Simulation summary

Ag3PdNi (P2/m) by HSE12 (remark: doubtful) => volume per atom 16.1 Å^3/atom
rhombohedral perovskite LaAlO$_{3}$, -1.6% [0001] uniaxial strain by PET-OMAD-S (machine-learned potential) => volume per atom 10.8 Å^3/atom; vs measured: unstrained LaAlO3 (R-3c): volume = 10.85 Å³/atom (diffraction)
WNi4 (I4/m) by r2SCAN+SOC => volume per atom 11.4 Å^3/atom; vs measured: volume = 11.67 Å³/atom (diffraction)
SrPtNi (Imma, orthorhombic) by HSE => volume per atom 18.3 Å^3/atom
PdNiO$_{2}$ (R-3m, rhombohedral) by r2SCAN+SOC => volume per atom 10.6 Å^3/atom
SiC (Imm2, orthorhombic), +0.8% equibiaxial strain in (100) by PET-OMat-S (machine-learned potential) => volume per atom 11.2 Å^3/atom; vs measured: unstrained SiC (R3m): volume = 10.36 Å³/atom (diffraction)
ordered Mg$_{0.5}$Zn$_{0.5}$O (Pmmn, orthorhombic), +1.5% equibiaxial strain in (100) by PET-OMat-S (machine-learned potential) => volume per atom 10.1 Å^3/atom
CaYS2 (P63/mmc) by PET-OMAD-S (machine-learned potential) => volume per atom 21.2 Å^3/atom
SrCuPF (P4/nmm) by PET-MAD-S 1.6 (machine-learned potential) => volume per atom 17.2 Å^3/atom
MgZn5S4Se2 (P3m1), +2% biaxial strain in the (0001) plane by r²SCAN => volume per atom 21.7 Å^3/atom
w-BN (P6$_{3}$mc, hexagonal), -4.5% [11-20] uniaxial strain by non-SCC DFTB (tight binding) => volume per atom 6.1 Å^3/atom; vs measured: unstrained BN (F-43m): volume = 5.91 Å³/atom (diffraction)
Ti3Pt3GeSi2 (Imm2) by PET-OMat-S (machine-learned potential) => volume per atom 17.3 Å^3/atom
BaLaZn2Si2 (P-3m1) by r2SCAN+D3(BJ)-ATM+SOC => volume per atom 24.3 Å^3/atom
Co$_{5}$Ga (Cmmm, orthorhombic) by GGA-PBEsol => volume per atom 10.8 Å^3/atom
ordered InP$_{0.25}$As$_{0.5}$Sb$_{0.25}$ (P-4m2, tetragonal) by r²SCAN => volume per atom 29.3 Å^3/atom
V5Ag (Cmmm) by MS-PBEl => volume per atom 13.9 Å^3/atom
Rh$_{7}$Al (Fm-3m, cubic) by optB88-vdW => volume per atom 14.0 Å^3/atom
GeSSe (Cc, monoclinic) by MS1 => volume per atom 27.2 Å^3/atom
ordered Ba$_{0.5}$Sr$_{0.5}$O$_{2}$ (Cmmm, orthorhombic), -1% equibiaxial strain in (100) by r2SCAN+D4 => volume per atom 15.0 Å^3/atom
BaHfAs$_{2}$O$_{8}$ (C2/m, monoclinic) by r²SCAN => volume per atom 15.9 Å^3/atom
CaZnGa$_{2}$Al (I-4m2, tetragonal) by HSE => volume per atom 19.6 Å^3/atom
ordered Hg$_{0.2}$Zn$_{0.8}$S$_{0.2}$Se$_{0.8}$ (R3m, rhombohedral), -0.5% equibiaxial strain in (10-10) by GGA-PBEsol => volume per atom 22.8 Å^3/atom
Y$_{2}$HfAs$_{3}$ (P-3m1, trigonal) by GGA-PBEsol => volume per atom 22.0 Å^3/atom
CuAlSnSe4 (I-4), +1% biaxial strain in the (001) plane by GGA-PBEsol => volume per atom 24.5 Å^3/atom
TaVGe (P4/nmm, tetragonal) by GGA-PBEsol => volume per atom 14.9 Å^3/atom
HfS$_{2}$ (R-3m, rhombohedral), under an applied pressure of 0.5 GPa by PET-OMat-S+D3(BJ) (machine-learned potential) => volume per atom 21.7 Å^3/atom
ordered In$_{0.25}$Ga$_{0.75}$Sb (R3m, rhombohedral) by PET-OMat-S (machine-learned potential) => volume per atom 31.7 Å^3/atom
HfSn$_{3}$S$_{8}$ (P2, monoclinic) by MS-B86bl => volume per atom 22.7 Å^3/atom
BaMgAg$_{2}$V$_{2}$O$_{8}$ (P-3, trigonal) by DFT-LDA => volume per atom 12.8 Å^3/atom
Al$_{2}$NP (R3m, rhombohedral), -3% equibiaxial strain in (0001) by DFT-LDA => volume per atom 14.0 Å^3/atom
EuAgTeF (P4/nmm, tetragonal) by r²SCAN => volume per atom 22.3 Å^3/atom
Y$_{2}$In (P6$_{3}$/mmc, hexagonal), +2.4% [1-100] uniaxial strain by PET-OMat-S (machine-learned potential) => volume per atom 28.6 Å^3/atom; vs measured: unstrained Y2In (P63/mmc): volume = 28.26 Å³/atom (diffraction)